Calculated properties

| Crystal | Space group | System | Method | Result | lab value |
|---|---|---|---|---|---|
| AgMgRhH₆ | F4̄3m | using the NaMgRhH₆ cell parameters | TPSSh | theoretical min. direct gap 4.151 eV | - |
| Cs2MgH4 | I4/mmm | -2.4% biaxial strain in the (100) plane | r2SCAN | unit-cell parameter c 14.49 angstrom; crystallographic density D_x 3.696 g/cm3; average nearest-neighbor distance 2.292 angstrom; minimum first-shell coordination distance d_min of Mg 1.922 angstrom; longest Mg–X distance (X = first-shell neighbor) 2.177 angstrom; out-of-plane strain normal to (100) 1.441 % | unstrained Cs2MgH4 (I4/mmm): a = 4.326, c = 14.76 Å (X-ray and neutron powder diffraction at ambient conditions) |
| Ca₄TeSI₂ | P2/m | - | r2SCAN | formation enthalpy -1.7 eV atom⁻¹ | - |
| AuAg₂Zn | P4/mmm | - | HISS | volume per atom 17 Å^3/atom | - |
| RhInO4 | P21/c | - | rMS-RPBEl | electronic density of states near the Fermi level (within about 0.4 eV) 0.624 states/eV per atom | - |
| Cs₂AuCl | Fm3̄m | - | EV93 | conduction-band effective mass 0.50 m₀ | - |
| AuCu₂Zn | I4̄m2 | - | r2SCAN | unit-cell edge length a 3.777 angstrom; unit-cell parameter c 7.585 angstrom; crystallographic density D_x 11.95 g/cm3; average nearest-neighbor distance 2.671 angstrom | - |
| Pd₃Sn₄ | C2/m | - | MACE-MPA-0 (machine-learned potential) | B_0 85 GPa | - |
| VS | Pnma | - | PBEsol+DMFT | largest long-lived d-shell local moment in the paramagnetic state 0.402 μB; max. instantaneous d moment 1.883 μB; quasiparticle mass renormalisation 1.480 | - |
| Au₂Al₂SSe₃ | C2 | - | r²SCAN+D3(BJ)-ATM | orientationally averaged electronic relative permittivity ε_r,∞ 6.713; long-wavelength refractive index n_∞ averaged over polarisation directions 2.591 | - |
| CrNi₂ | P6₃/mmc | using the CrRh₂ cell parameters | r2SCAN | net spin moment 1.5 μB per atom | - |
| Sr₂Ca₂P₂S | I4/mmm | - | LDA (VWN) | theoretical band gap 0.8 eV | - |